## LiZrIrSn [F-43m]
GGA-PBEsol results
K0: 152 GPa

## MgCd3ZnTe5 [R3m]
GGA-PBEsol results
hole eff. mass (directional harmonic avg.): 0.195 m0
Voigt–Reuss–Hill shear modulus: 14.60 GPa
Hill Young's modulus EH: 39.18 GPa
C11: 63.99 GPa
C12: 30.94 GPa

## ZnIr2Ga [Fm-3m]
HSE results
calculated energy gap: 0.00 eV

## SrPbZnO2ICl [Cm]
GGA-PBEsol results
V/N: 22.7 A^3/atom

## rubidium iodate (RbIO3) [R3m]
r²SCAN results
calculated energy gap: 3.24 eV
observed: band gap = 4.0 eV (powder)

## IrPdCuGa [F-43m]
GGA-PBEsol results
V/N: 13.3 A^3/atom

## ZrNiCuZn [F-43m]
r²SCAN results
V/N: 14.3 A^3/atom

## CaCrMnP2 [I-4m2], +3% (100) biaxial strain
BLYP results
N(E) within ~0.2 eV of EF: 0.596 states/eV per atom
spin polarization P close to the Fermi level: -10.78 %
maximum local spin moment: 1.702 μB

## Ag3ZrF7 [Cm]
r²SCAN results
V/N: 14.5 A^3/atom

## MgCu5 [Cmmm]
r²SCAN results
formation energy per atom: -0.01 eV atom⁻¹

## SnGe3 [P3m1], [11-20] axis strained uniaxially by -2%
MACE-MPA-0 (machine-learned potential) results
strain energy per atom: 2.648 meV/atom
σ (uniaxial, tension positive): -1.623 GPa

## BiAuOSe [Cmme]
GGA-PBEsol results
lowest q = 0 optical phonon frequency ν_opt (minus sign if imaginary): 19.09 cm^-1

## Mg2Hg4Se3S3 [P1]
WC results
hole eff. mass (directional harmonic avg.): 0.171 m0
ΔE_mix vs. Imm2 MgHg2S3 and Imm2 MgHg2Se3: -3.596 meV/atom

## LiSrAs [P4/nmm]
PET-MAD-S 1.6 (machine-learned potential) results
C44: 28.67 GPa
polycrystalline Poisson's ratio ν (Hill average): 0.225
vL (polycrystal): 4.413 km s⁻¹
transverse sound velocity vt of the polycrystalline aggregate: 2.630 km s⁻¹
Debye characteristic temperature from elastic data: 302.8 K

## NaCa3Zn2 [P4mm], on the lattice of SrCa3Zn2
PBEsol+U results
N(E) within ~0.2 eV of EF: 0.762 states/eV per atom

## Cs2MgH4 [I4/mmm], +2.4% (100) biaxial strain
r²SCAN results
calculated minimum direct band gap: 3.677 eV

## CsZnInCl6 [P312]
r²SCAN results
remark: doubtful
hole eff. mass (directional harmonic avg.): 2.853 m0

## L10 CoPt [P4/mmm], +2% uniaxial strain along [001], other dimensions held
GGA-PBEsol results
lowest q = 0 optical phonon frequency ν_opt (minus sign if imaginary): 151.1 cm^-1

## Rb2FCl [R-3m]
GGA-PBEsol results
lowest q = 0 optical phonon frequency ν_opt (minus sign if imaginary): 65.67 cm^-1

## In4AlAs4Sb [R3m], under +2.25% shear between [1-100] and [11-20]
GGA-PBEsol results
remark: without LO-TO splitting
maximum zone-center phonon frequency (no LO-TO splitting): 348 cm^-1

## SnPt3Ge2 [P6/mmm]
PET-OMat-S (machine-learned potential) results
remark: doubtful: it relaxed to a cell whose proportions differ from the given one's by over 8%; without LO-TO splitting
maximum zone-center phonon frequency (no LO-TO splitting): 216 cm^-1

## palladium(IV) oxide (PdO2) [R-3m]
optPBE-vdW results
lowest q = 0 optical phonon frequency ν_opt (minus sign if imaginary): 462.7 cm^-1

## NbPt4 [I4/m]
r²SCAN results
V/N: 15.6 A^3/atom

## cobaltous sulfide (CoS) [P6_3/mmc], same cell size and shape as TaS
TPSS results
calculated energy gap: 0.00 eV